First-principles data

GGA-PBE run on Ga (elemental gallium) (#64) finished: volume per atom = 21 A^3/atom; vs measured: volume = 19.59 Å³/atom (diffraction)
r²SCAN run on TaP (tantalum monophosphide) (#194) finished: volume per atom = 16 A^3/atom
vdW-DF-cx run on Ca3NTl (#221) finished: volume per atom = 23 A^3/atom
GGA-PBE run on rock-salt scandium monobismuthide (#225) finished: volume per atom = 28 A^3/atom
GGA-PBEsol run on Ba2ZnWO6 (barium zinc tungstate) (#225) finished: volume per atom = 13 A^3/atom; vs measured: volume = 13.37 Å³/atom (diffraction)
PET-OMat-S (machine-learned potential) run on ordered ZnS0.5Te0.5 (#156), +3% equibiaxial strain in (0001) finished: volume per atom = 26 A^3/atom
PET-OMAD-S (machine-learned potential) run on ordered In0.5Al0.5Sb (#156) finished: volume per atom = 32 A^3/atom
PET-OMat-S (machine-learned potential) run on L12 TaCo3 (Pm-3m), +1% uniaxial strain along [001] finished: volume per atom = 12 A^3/atom; vs measured: unstrained TaCo3 (Pm-3m): volume = 12.36 Å³/atom (diffraction)
GGA-PBEsol run on TiTaNbC3 (I4mm) finished: volume per atom = 11 A^3/atom
GGA-PBE run on WC-type zirconium monotelluride, +1.2% uniaxial strain parallel to [0001] finished: volume per atom = 24 A^3/atom; vs measured: unstrained ZrTe (P-6m2): volume = 23.63 Å³/atom (diffraction)
GGA-PBE run on ZrTi3C4 (Pm-3m) finished: volume per atom = 11 A^3/atom
non-SCC DFTB (tight binding) run on β-cristobalite silicon(IV) oxide (#122), under 2 GPa finished: volume per atom = 13 A^3/atom; vs measured: SiO2 (P3221) at ambient pressure: volume = 12.58 Å³/atom (298 K, diffraction)
CHGNet 0.3.0 (machine-learned potential) run on RuIr (#123) finished: volume per atom = 14 A^3/atom
MEAM (force field) run on Pt (platinum) (#225), +4.5% uniaxial strain parallel to [110] finished: volume per atom = 15 A^3/atom; vs measured: unstrained Pt (Fm-3m): volume = 15.08 Å³/atom (diffraction)
MACE-MPA-0 (machine-learned potential) run on ZrSiC2 (#160) finished: volume per atom = 13 A^3/atom
PET-OMAD-S (machine-learned potential) run on SrZnSbF (P4/nmm) finished: volume per atom = 21 A^3/atom
GGA-PBEsol run on SrNi2Ge2 (#139) finished: volume per atom = 17 A^3/atom
PET-MAD-S 1.6 (machine-learned potential) run on CrB-type calcium monosilicide, under 2 GPa finished: volume per atom = 23 A^3/atom; vs measured: CaSi (Cmcm) at ambient pressure: volume = 24.22 Å³/atom (diffraction)
PET-OMAD-S (machine-learned potential) run on ordered Ba0.5Ca0.5S (#123) finished: volume per atom = 28 A^3/atom
GGA-PBEsol run on C15 CaAl2 (Fd-3m) finished: volume per atom = 21 A^3/atom; vs measured: volume = 21.49 Å³/atom (diffraction)
DFT-LDA run on rock-salt scandium monosulphide finished: volume per atom = 17 A^3/atom; vs measured: volume = 17.23 Å³/atom (diffraction)
r2SCAN+D3(BJ) run on sylvite (muriate of potash), under 4 GPa finished: volume per atom = 26 A^3/atom; vs measured: KCl (Fm-3m) at ambient pressure: volume = 31.15 Å³/atom (diffraction)
RPBE run on ordered AlP0.5As0.5 (#115), +4.5% equibiaxial strain in (001) finished: volume per atom = 24 A^3/atom
DFT-LDA run on CaHgZnTe3 (#156) finished: volume per atom = 33 A^3/atom
PET-OMAD-S (machine-learned potential) run on ZrPd2 (I4/mmm) finished: volume per atom = 17 A^3/atom
DFT-LDA run on ordered Mg0.5Cd0.5Ag (#225) finished: volume per atom = 17 A^3/atom; vs measured: volume = 18.29 Å³/atom (diffraction)
GGA-PBE run on ordered Ge0.5Si0.5C (#115), +2% equibiaxial strain in (100) finished: volume per atom = 12 A^3/atom
GGA-PBEsol run on SrAs2O6 (#162) finished: volume per atom = 13 A^3/atom
GGA-PBEsol run on cubic CsCdCl3 (Pm-3m), at 1.5 GPa finished: volume per atom = 27 A^3/atom; vs measured: CsCdCl3 (Pm-3m) at ambient pressure: volume = 28.12 Å³/atom (diffraction)
r²SCAN run on Cu3VSe4 (copper vanadium selenide) (#217) finished: volume per atom = 18 A^3/atom
PET-MAD-S 1.6 (machine-learned potential) run on hcp elemental tin (#194) finished: volume per atom = 27 A^3/atom; vs measured: Sn (I41/amd): volume = 27.05 Å³/atom (diffraction)
MEAM (force field) run on 3C-carborundum, -3.6% equibiaxial strain in (001) finished: volume per atom = 10 A^3/atom; vs measured: unstrained SiC (F-43m): volume = 10.35 Å³/atom (diffraction)